First-principles data

Compound & Space group & Case & observed & Method & Remark & Calculated least direct gap [eV] \\
\hline
Sr$_2$Si$_5$N$_8$ & Pmn2$_1$ & r²SCAN-relaxed geometry & band gap = 4.68 eV (orthorhombic, powder, diffuse reflection spectroscopy) & QSGW with the vertex & - & 5.86 \\
defect chalcopyrite HgIn$_2$Te$_4$ & - & - & band gap = 0.86 eV (defect chalcopyrite (uncertain), 298 K) & optB86b-vdW & - & 0.43 \\
inverse spinel copper ferrite & Imma & - & - & HSEsol & - & 2.52 \\
CsTbCdSe$_3$ & Cmcm & - & band gap = 2.6 eV (single crystal, (001) face) & HSEsol & 4f levels left out & 3.02 \\
marcasite-type RuAs2 & Pnnm & on the r2SCAN structure & - & r2SCANh & - & 1.50 \\
cubic BaZrO3 & Pm-3m & on the r2SCAN structure & smallest direct gap = 4.89 eV (cubic perovskite, UV-visible transmittance) & G₀W₀@PBE & - & 5.30 \\
δ-Y2S3 & P21/m & - & band gap = 2.58 eV (monoclinic) & revTPSS & - & 1.53 \\
aluminum iodide (AlI$_3$) & P2$_1$/c & - & - & r2SCAN0 & - & 5.25 \\
sillenite-type bismuth silicon oxide & - & r²SCAN-relaxed geometry & - & LC-ωPBE & - & 8.77 \\
Fe$_2$Ge$_3$ & P-4c2 & - & - & rVV10 & - & 0.21 \\
magnesium tetraboride (MgB$_4$) & Pnma & - & - & B3LYP & - & 1.43 \\
CaCl2-type calcium bromide & Pnnm & - & - & OFR2 & - & 4.78 \\